{"compound": "LaCrSe3", "space_group": "#62", "method": "DFT-r2SCAN", "net moment [μB per atom]": 0.60}
{"compound": "LuGaO3", "space_group": "#167", "method": "DFT-r2SCAN", "energy of formation [eV per atom]": -2.88}
{"compound": "CaRuZn", "space_group": "#12", "system": "point defect Sr_{Ca}, 1 in every 12 substituted", "method": "DFT-HSE06", "remark": "doubtful: the cell isn't fully relaxed", "substitution energy [eV]": 0.60}
{"compound": "TaNb2WS8", "space_group": "#25", "method": "DFT-PBEsol", "density of states within about 0.4 eV of the Fermi level [states/eV per atom]": 0.543}
{"compound": "MgTl2SnS4", "space_group": "#121", "system": "point defect Sb_{Sn}, 1 in every 4 substituted", "method": "DFT-HSE06", "substitution energy [eV]": 1.67}
{"compound": "Sc4CoNi3", "space_group": "#123", "system": "(110) face, slab thickness = 4.4 Å", "method": "DFT-r2SCAN", "work function [eV]": 3.38}
{"compound": "PuTe2", "space_group": "#129", "system": "point defect V_{Pu}^0, Te-rich case, periodic cell with 24 atoms", "method": "DFT-HSE06", "remark": "doubtful: it includes the strain energy of another functional's geometry", "defect formation energy [eV]": 0.16}
{"compound": "Ta2Mo2Si2BC5", "space_group": "#156", "system": "widely separated impurity pair", "method": "WC", "density of states within about 0.4 eV of the Fermi level [states/eV per atom]": 0.486}
{"compound": "TiPt5", "space_group": "#65", "system": "(100) face, slab thickness = 9.7 Å", "method": "TM", "calculated band gap [eV]": 0.00}
{"compound": "ordered ZnS0.5Se0.5", "space_group": "#6", "system": "point defect Cl_{S} (site 1 of 3), 1 in every 6 substituted", "method": "SevenNet-0 (machine-learned potential)", "substitution energy [eV]": 0.09}
{"compound": "SrCaIn2Al2Te5Se3", "space_group": "P1", "method": "DFT-r2SCAN", "remark": "doubtful", "hole mass (harmonic mean over directions) [m_e]": 0.677}
{"compound": "ordered Mg0.4Hg0.2Zn0.4Se", "space_group": "#119", "system": "(100) face, slab thickness = 6.2 Å", "method": "DFT-HSE06", "electron affinity [eV]": 3.66}
{"compound": "Hf4PtPd", "space_group": "#123", "system": "point defect Zn_{Pt}, 1 in every 4 substituted", "method": "r²SCAN+SOC", "remark": "doubtful: it includes the strain energy of another functional's geometry", "substitution energy [eV]": 1.80}
{"compound": "ordered Cd0.25Hg0.25Zn0.5Se", "space_group": "#6", "system": "point defect V_{Se}^0 (next to 2 Cd, 1 Hg and 1 Zn), 32-atom host supercell", "method": "DFT-r2SCAN", "calculated widest gap near the Fermi level [eV]": 1.456, "calculated gap between filled and empty levels [eV]": 1.456}
{"compound": "CaHfNi2", "space_group": "#123", "method": "DFT-PBEsol", "density of states within about 0.2 eV of the Fermi level [states/eV per atom]": 0.608, "mean Fermi velocity [10⁵ m/s]": 4.349}
{"compound": "RhTeBr", "space_group": "P21/m", "system": "sheet, 2 layers", "method": "rVV10", "mean electron mass [electron masses]": 0.28}
{"compound": "ScAs", "system": "(001)-oriented film, ~14 Å thick, outermost Sc replaced by Ti", "method": "DFT-PBEsol", "density of states within about 0.2 eV of the Fermi level [states/eV per atom]": 0.578}
{"compound": "Na3MoO3F3", "space_group": "R3", "method": "DFT-HSE06", "energy of formation [eV per atom]": -2.50}
{"compound": "MgY2Ni", "space_group": "#123", "system": "point defect Mg_{Ni}^0, 32-atom host supercell", "method": "DFT-r2SCAN", "mean outward shift of the defect site's first shell of neighbours [Å]": 0.150, "largest shift of a host atom [Å]": 0.186}
{"compound": "Sc3Pt2Au", "space_group": "P4/mmm", "system": "neutral Sc vacancy (8-fold site), 24-atom cell, from the pure elements", "method": "r²SCAN+SOC", "remark": "doubtful", "defect formation energy [eV]": 2.96}
{"compound": "LaIrAl2", "space_group": "#160", "system": "(11-20) face, slab thickness = 4.4 Å", "method": "DFT (LDA)", "density of states within about 0.2 eV of the Fermi level [states/eV per atom]": 0.809}
{"compound": "ordered Hf0.8Ti0.2N", "space_group": "#87", "method": "PET-OMAD-S (machine-learned potential)", "energy of formation [eV per atom]": -1.93}
{"compound": "InCrS3", "space_group": "Cmc21", "method": "DFT (LDA)", "remark": "doubtful: it includes the strain energy of another functional's geometry", "energy of formation [eV per atom]": -0.68}
{"compound": "CuCd2GaS4", "space_group": "#8", "system": "point defect Sn_{Ga}, 1 in every 4 substituted", "method": "r²SCAN+rVV10", "remark": "doubtful: the moment doesn't fit the electron count, so bands are partly filled on this k-mesh", "net spin moment of the cell [μB]": 0.549, "largest spin moment on one atom [μB]": 0.094}
{"compound": "V14MoIr", "space_group": "#123", "system": "point defect v_{V}^0 (site 1 of 5), 32-atom supercell, referenced to the pure elements", "method": "DFT-r2SCAN", "defect formation energy [eV]": 3.23}
{"compound": "GaAlS3", "space_group": "#62", "method": "DFT-PBEsol", "remark": "without LO-TO splitting", "top optical phonon [cm⁻¹]": 431}
{"compound": "CoNi5Zn6", "space_group": "Cmmm", "system": "(010) surface, 5.8 Å film", "method": "DFT-PBEsol", "work function [eV]": 4.69}
{"compound": "V4Au2CN", "space_group": "P-3m1", "method": "PET-OMat-S (machine-learned potential)", "remark": "without LO-TO splitting", "top optical phonon [cm⁻¹]": 703}
{"compound": "2H-NbS2", "system": "point defect Si_{S}, 1 in every 16 substituted", "method": "r²SCAN+rVV10", "substitution energy [eV]": 2.18}
{"compound": "ZnO2", "space_group": "#205", "method": "DFT-PBEsol", "calculated band gap [eV]": 2.15, "lab value": "ZnO2 (Pa-3): band gap = 4.6 eV (nanostructure, optical absorption)"}
{"compound": "ZrTi6Sn4", "space_group": "#166", "system": "point defect Sn_{i}^0, 33-atom host supercell", "method": "DFT-r2SCAN", "density of states within about 0.4 eV of the Fermi level [states/eV per atom]": 0.863}
{"compound": "NaO", "space_group": "#71", "system": "(010) face, slab thickness = 14.5 Å", "method": "DFT-PBEsol", "surface energy [J/m²]": 0.50}